crystal; symmetry; case; method; remark; result; experiment
half-Heusler ScAuSn; F-43m; at 4 GPa; AM05; -; mean atomic volume 21.2 Å³/atom; ScAuSn (F-43m) at ambient pressure: volume 22.04 Å³/atom (diffraction)
VCu3; Pm-3m; -; DFT-PBEsol; -; mean atomic volume 12.3 Å³/atom; -
Ba2LaRuO6; R-3; (0001) in-plane biaxial strain of +1.5%; DFT-HSE06; not the ground state; "highest spin magnetic moment among all atomic sites 1.895 μ_B; strain energy per atom 4.224 meV per atom; avg. in-plane stress (+ = tension) 2.937 GPa"; unstrained Ba2LaRuO6 (P-1): ordered moment 1.96 μB (powder, for Ru, neutron diffraction)
monoclinic dicopper tin trisulfide; -; -1% uniaxial strain parallel to [001]; DFT-r2SCAN; -; "strain energy per atom 0.509 meV per atom; uniaxial stress σ (positive in tension) -0.806 GPa"; -
Ta2NbAsP2; Amm2; -; RPA@r2SCAN; -; formation enthalpy -0.91 eV/atom; -
L12 PtNi3; -; (110) in-plane biaxial strain of +1%; WC; -; "near-Fermi-level density of states (DOS, window half-width ≈ 0.2 eV) 1.659 states/eV per atom; average vF 2.498 10⁵ m/s; electron spin polarization in an energy window around EF -62.90 %; highest spin magnetic moment among all atomic sites 0.707 μ_B"; -
In5GaAs4Sb2; C222; -; DFT-r2SCAN; -; calculated electronic band gap 0.00 eV; -
MgIn2SnN4; I-42m; -; HSE12s; without LO-TO splitting; ω_max(Γ) 667 cm⁻¹; -
germanium disulfide; Fdd2; -; DFT-HSE06; -; mean atomic volume 28.8 Å³/atom; volume 24.82 Å³/atom (diffraction)
Na2ZnGeSeS3; Cm; -; MS-B86bl; -; calculated minimum vertical band gap 1.786 eV; -
CdIn2PbO6; R3; -; DFT-r2SCAN; doubtful; εs 13.6; -
LiTlTiF6; P312; -; PET-OMat-S (machine-learned potential); -; minimum optical phonon frequency ω_min at the Γ point (imaginary modes negative) 44.94 cm⁻¹; -
Pd5SnSe2; I4/mmm; (001) in-plane biaxial strain of -1.5%; GAM; -; near-Fermi-level density of states (DOS, window half-width ≈ 0.2 eV) 0.389 states/eV per atom; -
TaRuCu; I4mm; -; DFT-r2SCAN; -; room-temperature resistivity 24.2 μΩ-cm; -
ordered Sr0.5Ca0.5CuGa; P-3m1; -; DFT-r2SCAN; -; mean atomic volume 22.0 Å³/atom; -
Hf2MoTiN2; Amm2; -; OFR2; -; mean atomic volume 13.5 Å³/atom; -